Calculated properties

rubidium magnesium antimonide (RbMg4Sb3) in P4/mmm by DFT-HSE06 => calculated direct band gap 1.571 eV, harmonic mean of the directional hole effective masses 0.537 m_e
magnesium lead tin telluride (MgPb3Sn2Te6) in C2/m, at 2 GPa by DFT (LDA) => calculated direct band gap 0.496 eV
zircon-type VLuO4 by optB86b-vdW+U => calculated direct band gap 3.261 eV; vs observed: band gap 3.87 eV (luminescence excitation spectra)
lithium vanadium fluoride (LiVF6) in Fm-3m by WC => calculated direct band gap 3.230 eV
scandium gallium aluminum nitride (ScGa4AlN6) in P3m1 by AM05 => calculated direct band gap 2.049 eV
hafnium oxide (HfO2) in Pmn21, +1.12% shear, axes [100] and [010] by TM => calculated direct band gap 4.024 eV; vs observed: unstrained HfO2 (monoclinic, P21/c): smallest direct gap 5.61 eV (powder, 300 K, diffuse reflectance)
Ca3SiO in Imma, biaxially strained by +2% in the (001) plane by DFT-HSE06 => calculated direct band gap 0.575 eV, strain energy Es 7.347 meV per atom, mean in-plane stress σ∥ (positive = tensile) 2.731 GPa; vs observed: unstrained Ca3SiO (Imma): band gap 0.87 eV (powder, diffuse reflectance)
Si2GeSn in P3m1 by DFT-HSE06 (remark: doubtful) => calculated direct band gap 0.307 eV